švenekite (CaH4As2O8): calculated and measured properties

Volume. Calculations give 10.58 Å³/atom with r2SCAN+rVV10, 11.59 Å³/atom with GGA-PBE, 11.6 Å³/atom with SevenNet-0 (machine-learned potential), 10.86 Å³/atom with r²SCAN and 10.79 Å³/atom with the RPA on the volume (on r2SCAN's orbitals). In the lab it is 10.99 Å³/atom (diffraction).